- Pt3PdNb2Ti6 (I4mm): TPSS (remark: doubtful: it includes the strain energy of another functional's geometry) formation energy -0.55 eV atom⁻¹
- Li6S2Se (I4/mmm): PET-OMAD-S+D3(BJ) (machine-learned potential) formation energy -1.41 eV atom⁻¹
- ReV2 (P-3m1): hybrid DFT (HSE06) (remark: doubtful: it includes the strain energy of another functional's geometry) formation energy -0.44 eV atom⁻¹
- PdCuY2 (Fm-3m): hybrid DFT (HSE06) (remark: doubtful: it includes the strain energy of another functional's geometry) formation energy -0.64 eV atom⁻¹
- Al5Ni4Ti (P4/mmm): DFT-LDA formation energy -0.66 eV atom⁻¹
- SnCu4Ag (F-43m): hybrid DFT (HSE06) (remark: doubtful: it includes the strain energy of another functional's geometry) formation energy 0.00 eV atom⁻¹
- SnMnLi2Se4 (I-4): DFT (PBEsol) formation energy -0.69 eV atom⁻¹
- Zn4STe3 (Amm2): DFT (PBEsol) formation energy -0.45 eV atom⁻¹
- CdBaS2O8 (R-3): MACE-MPA-0 (machine-learned potential) formation energy -1.97 eV atom⁻¹
- Zn2La4O (I4/mmm): hybrid DFT (HSE06) formation energy -0.99 eV atom⁻¹
- AlZnPO (Pca2_1): MACE-MPA-0 (machine-learned potential) formation energy -1.16 eV atom⁻¹
- Al2ZnNi5 (Cmmm): DFT (r2SCAN) formation energy -0.46 eV atom⁻¹
- PN2Cl5 (P1): r2SCAN+D3(BJ) formation energy -0.58 eV atom⁻¹
- ordered K0.5Na0.5InSi (P4mm): LAK (remark: doubtful: it includes the strain energy of another functional's geometry) formation energy 0.02 eV atom⁻¹
- ordered Sr2Zn0.5Cd0.5 (Cmmm): AM05 (remark: doubtful: it includes the strain energy of another functional's geometry) formation energy -0.14 eV atom⁻¹
- ZnRh2Ru (P4/mmm): DFT (r2SCAN) formation energy -0.18 eV atom⁻¹
- WRh (P4/nmm): hybrid DFT (HSE06) formation energy -0.07 eV atom⁻¹
- AlAgSiTe4 (I-4): PET-OMAD-S (machine-learned potential) formation energy -0.18 eV atom⁻¹
- Mg2Cd3ZnSe6 (C222): DFT-LDA (remark: doubtful: it includes the strain energy of another functional's geometry) formation energy -0.77 eV atom⁻¹
- NiZnYGe2 (I-4m2): PET-OMat-S (machine-learned potential) formation energy -0.56 eV atom⁻¹
- VTlTe3 (C222_1): TM formation energy -0.27 eV atom⁻¹
- Ge2Bi2S5 (P-3m1): DFT-LDA formation energy -0.39 eV atom⁻¹
- Pb4CdSe5 (R-3m): DFT (r2SCAN) formation energy -0.67 eV atom⁻¹
- Heusler Ga2IrLi: PET-OMat-S (machine-learned potential) formation energy -0.50 eV atom⁻¹
- SnSi5C6 (P1): DFT-LDA formation energy 0.39 eV atom⁻¹
- ordered Mg0.5Cd0.5Pb2SSe2 (Cm): rSCAN formation energy -0.79 eV atom⁻¹
- Ca3PBr3 (Pm-3m): PET-OMAD-S (machine-learned potential) formation energy -1.88 eV atom⁻¹
- RuNbVTa (P4mm): hybrid DFT (HSE06) formation energy -0.32 eV atom⁻¹
- gold(III) oxide (Fdd2): DFT (PBEsol) (remark: doubtful: two programs disagree under PBEsol) formation energy -0.16 eV atom⁻¹ [experiment: formation enthalpy = -13 kJ/mol (powder, differential scanning calorimetry of thermal decomposition)]
- MnGaP2O8 (C2): BEEF-vdW formation energy -2.07 eV atom⁻¹
- CdRb2O2 (I4/mmm): MACE-MPA-0 (machine-learned potential) formation energy -1.15 eV atom⁻¹
- ordered ZnGe0.5Si0.5Sb2 (I-42m): PET-OMat-S (machine-learned potential) formation energy 0.04 eV atom⁻¹